Crystal & Symmetry & Case & experiment & Theory & Remark & Result \\
\hline
Cd₂SnSSe₂ & #156 & - & - & GGA-PBEsol & doubtful & average high-frequency dielectric constant 8.355; static refractive index n(0) averaged over directions 2.891 \\
BaHfP₂O₈ & #164 & +0.75% (0001) biaxial strain & - & r²SCAN & - & average high-frequency dielectric constant 2.851; static refractive index n(0) averaged over directions 1.688; birefringence (ne − no) -0.007 \\
K₃BAsP & #9 & - & - & GGA-PBEsol & - & average high-frequency dielectric constant 4.662; static refractive index n(0) averaged over directions 2.159 \\
Li₂O & #136 & -2.4% (110) biaxial strain & unstrained Li2O (Fm-3m): electronic permittivity 2.68 (infrared reflectivity), refractive index 1.64 (at 590 nm) & DFT-LDA & - & average high-frequency dielectric constant 3.030; static refractive index n(0) averaged over directions 1.741 \\
MgCd4S5 & Imm2 & - & - & r2SCAN+D3(BJ) & - & average high-frequency dielectric constant 5.058; static refractive index n(0) averaged over directions 2.249 \\
ZnCdP4 & Pc & - & - & r2SCAN+D4 & - & average high-frequency dielectric constant 8.944; static refractive index n(0) averaged over directions 2.991 \\
CuScS₂ & #122 & strained +3.38% in shear between [001] and [110] & - & GAM & - & average high-frequency dielectric constant 7.449; static refractive index n(0) averaged over directions 2.729 \\
Cs₂Rb₂AuI₃ & #65 & - & - & GGA-PBEsol & - & average high-frequency dielectric constant 3.080; static refractive index n(0) averaged over directions 1.755 \\